First-principles data

Task: estimate the DFT-PBE result for Nb4C2PS (P-6m2, hexagonal) (-2.4% biaxial strain in the (0001) plane).
Answer: cell volume per atom 13.4 Å3/atom

Task: estimate the MS2 result for NbMo intermetallic (Pm-3m, cubic).
Answer: cell volume per atom 16.5 Å3/atom

Q: What does PET-OMat-S (machine-learned potential) give for In4PAsSb2 (I-4, tetragonal)?
A: The cell volume per atom is 32.0 Å3/atom.

Q: What does SevenNet-0 (machine-learned potential) give for Ga6AlP2As5 (R3m) (+1% uniaxial strain along [0001])?
A: The cell volume per atom is 23.0 Å3/atom.

Task: estimate the WC result for Ru2GeSi (P21).
Answer: cell volume per atom 13.6 Å3/atom

Q: What does PET-OMAD-S (machine-learned potential) give for K2NaScF6 (I4/mmm)?
A: The cell volume per atom is 15.2 Å3/atom.
In the lab, K2NaScF6 (Fm-3m) shows a volume of 15.20 Å³/atom (diffraction).

Q: What does DFT-r2SCAN give for Ti2V4TaNbSi8 (Amm2, orthorhombic) (remark: doubtful: it relaxed to a cell whose proportions differ from the given one's by over 8%)?
A: The cell volume per atom is 14.1 Å3/atom.

Task: estimate the DFT (LDA) result for RuNi2Ge6 (ruthenium nickel germanide) (P-3m1, trigonal).
Answer: cell volume per atom 15.5 Å3/atom

Task: estimate the DFT (LDA) result for Cd3S2Te (P3m1, trigonal) (-3% biaxial strain in the (0001) plane).
Answer: cell volume per atom 26.0 Å3/atom

Task: estimate the MACE-MPA-0 (machine-learned potential) result for Ba2PbSnO6 (P4/mmm) (+0.75% uniaxial strain along [100]).
Answer: cell volume per atom 15.6 Å3/atom

Q: What does SCAN give for NbAs (niobium arsenide) (I4_1md, tetragonal) (+1% biaxial strain in the (110) plane)?
A: The cell volume per atom is 17.8 Å3/atom.
In the lab, unstrained NbAs (I41md) shows a volume of 17.39 Å³/atom (diffraction).

Task: estimate the MACE-MPA-0 (machine-learned potential) result for InGaAsSb (R3m, rhombohedral).
Answer: cell volume per atom 30.2 Å3/atom

Q: What does PET-OMat-S (machine-learned potential) give for CoAu3AgCd3 intermetallic (P4mm, tetragonal)?
A: The cell volume per atom is 18.1 Å3/atom.

Q: What does DFT-PBE give for Y2Zr3Al3 intermetallic (Amm2, orthorhombic) (-1% biaxial strain in the (010) plane)?
A: The cell volume per atom is 22.4 Å3/atom.

Task: estimate the DFT-PBE result for ordered Hf0.8Zr0.2N (Immm, orthorhombic).
Answer: cell volume per atom 11.8 Å3/atom

Task: estimate the PBE+D3(BJ) result for Zn2SeS (P-4m2) (-1% biaxial strain in the (001) plane).
Answer: cell volume per atom 20.8 Å3/atom

Task: estimate the CHGNet 0.3.0+D3(BJ) (machine-learned potential) result for ordered Zr0.5Ti0.5Cl4 (P2, monoclinic).
Answer: cell volume per atom 24.9 Å3/atom

Task: estimate the DFT-PBE result for Y10FeAl3 intermetallic (P6_3/mmc, hexagonal).
Answer: cell volume per atom 26.9 Å3/atom

Q: What does PW91 give for PtAl2 intermetallic (I4/mmm, tetragonal) (-3% biaxial strain in the (001) plane)?
A: The cell volume per atom is 14.8 Å3/atom.
As measured, unstrained PtAl2 (Fm-3m) has a volume of 17.20 Å³/atom (diffraction).

Task: estimate the PET-MAD-S 1.6 (machine-learned potential) result for Y2Ga5N7 (R-3m).
Answer: cell volume per atom 10.8 Å3/atom

Q: What does DFT-PBE give for RbCa4AsO3 (P-6m2) (-0.8% uniaxial strain along [0001])?
A: The cell volume per atom is 24.9 Å3/atom.

Q: What does DFT-r2SCAN give for NaCl (sodium chloride) (at 2 GPa)?
A: The cell volume per atom is 20.5 Å3/atom.
Experimentally, NaCl (Fm-3m) at ambient pressure has a volume of 22.43 Å³/atom (diffraction).

Q: What does MACE-MPA-0 (machine-learned potential) give for LiCaIn2 intermetallic (F-43m, cubic)?
A: The cell volume per atom is 24.0 Å3/atom.

Task: estimate the DFT-PBEsol result for Hf3SiO8 (P2/m) (at 8 GPa).
Answer: cell volume per atom 10.9 Å3/atom

Task: estimate the PBE+D3+SOC result for trigonal Se (P3_121, trigonal) (+2% uniaxial strain along [11-20]) (remark: doubtful: it relaxed to a cell whose proportions differ from the given one's by over 8%).
Answer: cell volume per atom 25.2 Å3/atom
As measured, unstrained Se (P3121) has a volume of 27.26 Å³/atom (diffraction).

Task: estimate the DFT-r2SCAN result for GaP (gallium phosphide).
Answer: cell volume per atom 20.6 Å3/atom
As measured, GaP (F-43m) has a volume of 20.24 Å³/atom (diffraction).

Q: What does DFT-PBEsol give for NbTaSi (niobium tantalum silicide) (Ima2, orthorhombic)?
A: The cell volume per atom is 15.9 Å3/atom.

Task: estimate the PET-OMat-S (machine-learned potential) result for one-dimensional long-period superstructure PdCu3 (P4/mmm, tetragonal) (at 3 GPa).
Answer: cell volume per atom 12.5 Å3/atom
As measured, PdCu3 (P4mm) at ambient pressure has a volume of 12.61 Å³/atom (diffraction).

Task: estimate the PW91 result for ω-Zr (P6/mmm).
Answer: cell volume per atom 23.0 Å3/atom
When Zr (Im-3m) is measured, the volume is 23.72 Å³/atom (diffraction).

Q: What does DFT-PBE give for Cd4SSe2Te (P3m1, trigonal) (+1% biaxial strain in the (0001) plane)?
A: The cell volume per atom is 30.5 Å3/atom.

Q: What does GFN1-xTB (tight binding) give for Co2Ni3Si10 (cobalt nickel silicide) (I4/mmm, tetragonal)?
A: The cell volume per atom is 14.3 Å3/atom.

Task: estimate the DFT-r2SCAN result for IrCoGeSi (P2_1, monoclinic).
Answer: cell volume per atom 12.9 Å3/atom